Simulation summary

With r²SCAN, we obtain for Sc3Co4Ge4 (Immm) a density of 6.58 g/cm³, an energy above competing phases of 1 meV/atom, a cohesive energy of 4.81 eV/atom and a states at Fermi level of 0.34 per eV per atom.
Calculations on TlHgSbTe3 (R-3m) with r2SCAN+rVV10 yield a density of 7.37 g/cm³, an energy above competing phases of 41 meV/atom and a cohesive energy of 2.41 eV/atom.
With r2SCAN+rVV10, we obtain for antifluorite Be2C an energy of formation of -0.30 eV/atom. Measurements on it find a formation enthalpy of -0.404 eV per atom (at 298 K, by solution calorimetry).
With r²SCAN, we obtain for MgPdAl2 (Cmcm) a density of 4.48 g/cm³, a cohesive energy of 3.79 eV/atom and a states at Fermi level of 0.28 per eV per atom.
Calculations on BaF2 (Cmc2_1) with r2SCAN+rVV10 yield an energy of formation of -4.15 eV/atom. Experimentally, BaF2 (Fm-3m) has a formation enthalpy of -1207.1 kJ/mol, or -4.1703 eV/atom (298 K).
With r²SCAN, we obtain for spinel LiCrGeO4 (Imma) a largest atomic moment of 2.41 μB, a magnetisation of 0.00 T and a lead of parallel spins over the best other order of -19 meV per magnetic atom.
Calculations on Cu2FeO3 (Cmc2_1) with r²SCAN yield a density of 5.57 g/cm³, an energy above competing phases of 142 meV/atom, a cohesive energy of 4.44 eV/atom and a states at Fermi level of 0.67 per eV per atom.
With GGA-PBE, we obtain for GdPt2Si (Pnma) a volume of 18.0 Å³/atom.
With r2SCAN+rVV10, we obtain for Tl4GeTe4 (P-42_1c) (no spin) a volume of 36.9 Å³/atom.
With GGA-PBE, we obtain for Cs3AsO4 (Pmmn) a volume of 24.7 Å³/atom. Measurements on Cs3AsO4 (Pnma) find a volume of 23.30 Å³/atom (diffraction).
With r2SCAN+U, we obtain for Na2Mn3F12 (R3) a calculated band gap of 1.62 eV.
Calculations on EuGdN2 (P4/nmm) with r²SCAN yield a volume of 15.7 Å³/atom.
Calculations on Li2IBr (Pmc2_1) with HSE yield a calculated band gap of 5.43 eV.
With r2SCAN+U, we obtain for melilite-type K2CoV2O7 (remark: the magnetic order is undecided) a largest atomic moment of 2.50 μB, a magnetisation of 0.18 T and a lead of parallel spins over the best other order of 0.0 meV per magnetic atom.
Calculations on Ba2TaSbO6 (R3) with r2SCANh yield a volume of 16.2 Å³/atom.
With r2SCAN+U, we obtain for Ba3FeOsO7 (I4mm) a largest atomic moment of 3.84 μB, a magnetisation of 0.00 T and a lead of parallel spins over the best other order of -158.7 meV per magnetic atom.